PBEsol gives InGaAl4N6 (space group Cm) a calculated bandgap energy of 2.37 eV.

PBE gives ordered CoRuGe0.5Si1.5 (space group No. 6) a mean density of states in a window of roughly ±0.2 eV centred on EF of 0.612 states/eV per atom, a spin polarization around the Fermi energy of 1.45 % and a largest single-site spin moment (m_max) of 0.510 μB.

When CdTe (P63mc) is measured, the band gap is 1.47 eV (film, UV-Vis absorption). B3LYP predicts that wurtzite CdTe (space group P63mc) has a calculated Eg (direct) of 1.886 eV.

PBEsol predicts that SnZrPb2O6 (space group No. 99) (-2.4% uniaxial strain along [001]) has a directionally averaged hole effective mass (harmonic mean) of 0.661 m_0, a strain energy of 5.365 meV per atom and a σ_uniaxial (tensile > 0) of -5.088 GPa.

PET-OMAD-S (machine-learned potential) gives Al2GaSb3 (space group No. 8) a V/N of 28.9 Å^3/atom.

LDA gives ordered InTe0.25Se0.5S0.25 (space group No. 42) (-4.5% biaxial strain in the (001) plane) an a of 6.367 Å, a lattice constant b of 10.69 Å, a unit-cell edge length c of 11.60 Å, a density of 6.533 g/cm3, a ⟨dNN⟩ of 2.715 Å and a shortest bond length from Te to its first coordination sphere of 2.781 Å.

MACE-MPA-0+D3(BJ) (machine-learned potential) gives Ti2ZrPb3O9 (space group No. 6) (+2.4% biaxial strain in the (001) plane) a V/N of 14.0 Å^3/atom.

PBEsol predicts that ordered In0.5Ga0.5SnO3 (space group No. 146) has a me* of 1.00 m_0.

In the lab, SnO2 (P42/mnm) shows a band gap of 3.6 eV (300 K, optical). RPBE+D3 predicts that rutile SnO2 has a calculated bandgap energy of 0.70 eV.

r2SCAN+D3(BJ) predicts that TiSiO4 (space group No. 187) (remark: doubtful) has a directionally averaged hole effective mass (harmonic mean) of 1.694 m_0.

In experiments on Mn2Sb (P4/nmm), the saturation moment per atom is 0.633 μB. LDA predicts that tetragonal Mn2Sb (space group P4/nmm) (remark: not the ground state) has a net magnetic moment μ of 2.15 μB per atom.

PBEsol gives W2MoSi6 (space group C222) (-2.4% biaxial strain in the (100) plane) a frequency of the lowest Γ-point optical mode (negative values denote imaginary frequencies) of 161.4 cm⁻¹.

HSE03 predicts that ordered PbZr0.5Ti0.5O3 (space group No. 25) (-1% biaxial strain in the (001) plane) has a calculated bandgap energy of 3.36 eV.

LDA predicts that Ga2NiLa (space group No. 65) has a V/N of 18.7 Å^3/atom.

PET-OMAD-S (machine-learned potential) predicts that GaIn2P3 (space group No. 44) (-0.8% uniaxial strain along [010]) has a V/N of 23.4 Å^3/atom.

In the lab, unstrained PtFe3 (Pm-3m) shows a volume of 12.97 Å³/atom (diffraction). r2SCAN gives L12 PtFe3 (+1% biaxial strain in the (001) plane) a V/N of 12.9 Å^3/atom.

PBE predicts that BiLi2SbF12 (space group No. 2) (remark: doubtful) has an a of 5.362 Å and a unit-cell edge length c of 9.306 Å.

MACE-MPA-0 (machine-learned potential) predicts that AuTe2I (space group No. 51) (+1.5% biaxial strain in the (010) plane) has a strain energy of 1.281 meV per atom and a half-trace of the in-plane stress tensor (compression negative) of 0.388 GPa.

HSE06@PBE predicts that NaO (space group No. 71) (-2.4% biaxial strain in the (010) plane) has a calculated Eg (direct) of 4.051 eV.

PBEsol predicts that Co11Rh (space group No. 25) (at 15 GPa) has a net magnetic moment μ of 1.43 μB per atom.

In experiments on PtSe2 (P-3m1), the density is 9.53 g/cm³ and a = 3.73, c = 5.07 Å (CdI2 type, X-ray diffraction). PBE+D3(BJ) predicts that 1T-PtSe2 (space group P-3m1) has a density of 9.881 g/cm3, a ⟨dNN⟩ of 2.526 Å, an a of 3.773 Å, a unit-cell edge length c of 4.813 Å and an avg. NN distance at the Pt site (6 neighbors) of 2.526 Å.

In the lab, InP (F-43m) shows a volume of 25.03 Å³/atom (diffraction). RPBE predicts that wurtzite InP (space group No. 186) has a V/N of 27.1 Å^3/atom.

PBEsol gives Sr2RuTiO6 (space group P4/mmm) (+1.6% biaxial strain in the (001) plane) (remark: doubtful) a net magnetic moment μ of 0.06 μB per atom.

r2SCAN predicts that ordered Cd0.5Zn0.5O (space group No. 8) (-4.5% biaxial strain in the (001) plane, other dimensions held) (remark: doubtful) has a strain energy of 50.81 meV per atom.

Experimentally, RbAlF4 (P4/mbm) has a = 5.138, c = 6.291 Å (diffraction). PBE gives alpha-RbAlF4 (space group P4/mbm) an a of 5.215 Å, a unit-cell edge length c of 6.415 Å, a density of 3.587 g/cm3 and a ⟨dNN⟩ of 2.008 Å.

Experiment gives HgSe (F-43m) at ambient pressure a volume of 28.15 Å³/atom (diffraction). Stillinger-Weber (force field) predicts that tiemannite (HgSe) (at 0.5 GPa) has a V/N of 27.9 Å^3/atom.

PET-OMAD-S (machine-learned potential) gives ordered SnS0.2Te0.8 (space group No. 139) (+1.5% uniaxial strain along [001], other dimensions held) a strain energy of 2.378 meV per atom and a σ_uniaxial (tensile > 0) of 1.666 GPa.

PBE gives Fe2KS6 (space group No. 227) (remark: not the ground state) a net magnetic moment μ of 0.45 μB per atom.

CHGNet 0.3.0 (machine-learned potential) predicts that HgZnS2 (space group R3m) has a V/N of 23.5 Å^3/atom.

PBEsol predicts that monoclinic In2Ge2O7 (+1.8% shear strain between [100] and [010]) has a directionally averaged hole effective mass (harmonic mean) of 1.225 m_0, a strain energy of 0.648 meV per atom and a shear stress of 0.872 GPa.

MACE-MPA-0 (machine-learned potential) gives ordered Na0.75Li0.25AlO2 (space group No. 5) a GH of 42.63 GPa, a modulus of elasticity (Hill average) of 108.2 GPa, a VRH Poisson's ratio of 0.270, a polycrystalline longitudinal elastic wave velocity vl of 7.246 km s⁻¹, a vt (polycrystal) of 4.069 km s⁻¹ and a Debye characteristic temperature from elastic data of 579.8 K.

PBEsol gives WSnO5 (space group No. 26) (+2% uniaxial strain along [001], other dimensions held) a calculated bandgap energy of 1.33 eV.